Calculated properties

In the lab, ZnS (F-43m) shows a transverse speed of sound of 2.776 km/s (295 K, Voigt-Reuss-Hill average of measured elastic constants). In the lab, ZnS (phase not stated) shows a Poisson's ratio of 0.29 (CVD) and a Debye temperature of 336 K. In the lab, ZnS (β, F-43m) shows a longitudinal speed of sound of 5.51 km/s. Within PET-OMat-S (machine-learned potential), ZnS (P42/mnm) is found to have a C44 of 25.00 GPa, a ν (Hill average) of 0.308, an aggregate compressional wave velocity V_P of 5.170 km s⁻¹, a transverse sound velocity v_t of the polycrystalline aggregate of 2.721 km s⁻¹ and a θ_D from the mean sound velocity of 327.0 K.
SrBiO3 (P21/c) was studied in M06-HF, where its calculated E_g (direct) equals 7.686 eV and its median energy of optical transitions equals 12.99 eV.
Bi₂CN₂O₂ (P-3m1) was studied in DFT-PBEsol, where its frequency of the lowest Γ-point optical mode (negative values denote imaginary frequencies) equals 64.85 cm^-1.
Within hybrid DFT (HSE06), CuVF₆ (R-3) (remark: doubtful) is found to have a m_h* (harmonic average over directions) of 1.762 m0.
Within HSEsol, In2O3 (Cmc21) (+3% biaxial strain in the (001) plane, other dimensions held) (remark: doubtful) is found to have a m_h* (harmonic average over directions) of 3.291 m0.
VRu2TiN4 (P3m1) was studied in MACE-MPA-0 (machine-learned potential), where its ΔH_f equals -0.40 eV/atom.
CoPd₅Ni₆ (Pmm2) was studied in EAM (force field), where its VRH shear modulus G equals 43.68 GPa, its Young's modulus (Voigt–Reuss–Hill average) equals 119.6 GPa, its ν (Hill average) equals 0.369, its aggregate compressional wave velocity V_P equals 4.553 km s⁻¹, its transverse sound velocity v_t of the polycrystalline aggregate equals 2.075 km s⁻¹ and its θ_D from the mean sound velocity equals 297.2 K.
Ni7Cu2 (P-31m) (at 4 GPa) was studied in PBEsol+DMFT, where its maximum dynamically screened moment of a d shell in the paramagnetic state equals 0.308 μ_B, its max. instantaneous d moment equals 1.023 μ_B and its quasiparticle mass enhancement equals 2.158.
CuFeBr2I2 (P1) (+1% biaxial strain in the (001) plane) was studied in DFT-PBEsol, where its m_h* (harmonic average over directions) equals 1.259 m0, its highest spin magnetic moment among all atomic sites equals 3.471 μ_B, its E(ε) − E(0) equals 0.174 meV atom⁻¹ and its mean in-plane stress σ_∥ (positive = tensile) equals 0.085 GPa.
TaNb₂ZrS₈ (P-6m2) was studied in GFN1-xTB (tight binding) (remark: doubtful: it relaxed to a cell whose proportions differ from the given one's by over 8%), where its density of states within about 0.4 eV of the Fermi energy equals 0.856 states/eV per atom.
Within DFT (r2SCAN), Cs₂ZrClBr₅ (I4mm) is found to have a ρ of 4.042 g/cm3, a mean nearest-neighbour (NN) spacing of 2.872 angstrom, a cell length a of 7.724 angstrom, a lattice constant c of 10.91 angstrom and an average distance from the Zr site to its 6 nearest neighbors of 2.612 angstrom.
Within mTASK, delafossite AgScO₂ (R-3m) is found to have a m_h* (harmonic average over directions) of 0.748 m0.
Ni₂PtCu₄Al₃ (P3m1) (at a pressure of 16 GPa) was studied in SG4, where its V/N equals 12.5 Å³ per atom.
Within DFT (r2SCAN), β-Ge₃N₄ (+1% (11-20) biaxial strain) is found to have a CBM effective mass of 0.25 m0.
Ba₂Ca₂Zn₂AsPBi₂ (Cm) was studied in MN12-SX, where its calculated bandgap energy equals 0.85 eV.
Experiment gives BiVO4 (I41/amd) a volume of 14.63 Å³/atom (diffraction). Within DFT-PBEsol, tetragonal zircon BiVO4 (I41/amd) is found to have a V/N of 14.2 Å³ per atom.